First-principles data

[r²SCAN] Zn6SeTe5(1 0 0) in No. 5, 12.7 Å film (remark: doubtful: it includes the strain energy of another functional's geometry): γ_surf = 0.3 J m⁻²
[PET-OMat-S (machine-learned potential)] ZrNi4As2 in No. 136: atomic volume = 13 Å³/atom
[vdW-DF-cx] TaMoS4 in P-6m2, Nb substituting for Mo, 1 in 4: substitutional energy = -0.6 eV
[EAM (force field)] Fe2Ni3(1 0 0) in No. 12, 3.5 Å film: γ_surf = 1.8 J m⁻²
[GGA-PBE] Sn2Si3C4Ge(11-20) in No. 156, 5.2 Å film: average nearest-neighbor distance ⟨dNN⟩ = 1.956 angstrom, film thickness t from the outermost nuclear positions = 4.875 angstrom, minimum distance between any two atoms = 1.564 angstrom
[r²SCAN] In2Al5GaAs5N3 in Pm: average distance from Ga to the nearest atom = 2.170 angstrom, average distance from Al to the nearest atom = 1.933 angstrom
[PBE+D3(BJ)] AlGa2N3(1 0 0) in No. 44, 4.7 Å film: ionization potential (IP) = 5.3 eV
[GGA-PBEsol] Sb, (0001)-oriented film, about 11 Å thick (remark: doubtful): DOS near EF (about ±0.2 eV) = 0.074 states/eV per atom
[GGA-PBE] TaSbO5 in No. 9: Ta–neighbour distance averaged over the 6 closest atoms = 2.023 angstrom
[LDA] Hg3Mg3SeS5 in No. 157: electron effective mass = 0.07 m0
[GGA-PBEsol] marcasite-type OsP2(0 1 0) in No. 58, 11.8 Å film: electron affinity (EA) = 4.9 eV
[r²SCAN] ordered Ge0.25Si0.75 in No. 156, neutral Si-on-Ge antisite defect (Si_{Ge}) (site 3 of 3), 48-atom cell, Si-rich (remark: doubtful: it includes the strain energy of another functional's geometry): energy of formation = 0.1 eV
[r²SCAN] Ga5AlAs6 in No. 6, neutral As vacancy (V_{As}) (site 4 of 6), 24-atom cell: mean outward displacement of first-shell atoms from the defect site = -0.128 angstrom, largest atomic shift in the host crystal = 0.478 angstrom
[HSE06@PBE] low cristobalite (SiO2), (0 0 1) surface plane, 7.1 Å film: calculated lowest direct bandgap = 5.371 eV; vs experiment: bulk SiO2 (P42/mnm): optical gap = 8.75 eV (single crystal, 290 K, optical absorption threshold)
[optB88-vdW] NiAl2(0 1 0) in No. 11, 4.2 Å film: WF = 4.3 eV
[r²SCAN] ordered Ga0.5Al0.5As(11-20) in No. 156, 4.0 Å film: electron affinity (EA) = 3.6 eV
[GGA-PBE] ordered In0.5Al0.5Sb(11-20) in No. 160, 4.5 Å film: average nearest-neighbor distance ⟨dNN⟩ = 2.701 angstrom, film thickness t from the outermost nuclear positions = 3.078 angstrom, minimum distance between any two atoms = 2.649 angstrom
[GGA-PBE] Pb2ZrTiO6 in I4mm: maximum zone-centre phonon frequency ω_max of the modelled cell = 774.0 1/cm
[optB88-vdW] TiPtSe3Te in No. 6, isolated sheet, 1 layer (remark: doubtful): ionization potential (IP) = 5.0 eV
[LDA] RuCo2, (100)-oriented film, about 9 Å thick ({10-12} on the underlying hexagonal axes), with Ir for the outermost Co: net magnetization = 0.6 μB/atom
[CHGNet 0.3.0 (machine-learned potential)] C40 VSi2(0001) in No. 181, 10.5 Å film: γ_surf = 0.8 J m⁻²
[RPBE] antifluorite Mg2Si(1 1 1), 14.6 Å film: calculated band-gap energy = 0.5 eV; vs experiment: bulk Mg2Si (antifluorite, Fm-3m): band gap = 0.77 eV (0 K, indirect)
[HSE06@PBE] rock-salt NaBr(0 0 1), 15.1 Å film: electron affinity (EA) = 2.0 eV; vs experiment: NaBr (Fm-3m): electron affinity = 0.4 eV (experimental parameter quoted from the review by Poole et al.)
[PW91] hcp Al in P63/mmc, (10-10) surface, 7.4 Å film: DOS near EF (about ±0.2 eV) = 0.422 states/eV per atom